Computed values

formula; symmetry; measured; functional; volume per atom [Å³/atom]
platinum boride Pt2B; No. 58; -; r2SCAN+SOC; 13.1
Mg2Zn4Se2S3Te; No. 8; -; r2SCAN; 23.1
Al4GaSb3Se3; No. 25; -; PBEsol; 27.9
hafnium titanium telluride HfTi2Te6; No. 162; -; rev-vdW-DF2; 27.6
barium tin telluride BaSn2Te3; No. 26; -; PET-MAD-S 1.6 (machine-learned potential); 36.2
PdAuAgCu; P4mm; -; PBEsol; 14.8
BaPt intermetallic; No. 194; volume 30.01 Å³/atom (293 K, diffraction); r2SCAN; 30.4
Mo2WVSe5Te3; Pm; -; r2SCAN+D3(BJ); 22.3
ZrNbTa2SiGe; No. 44; -; GAM; 17.3
Li2SrO2; P-3m1; -; MS1; 12.1
Hf3SSe2Te3; No. 146; -; rev-vdW-DF2; 27.0
CsZn2BO3Cl2; No. 155; -; SevenNet-l3i5 (machine-learned potential); 24.3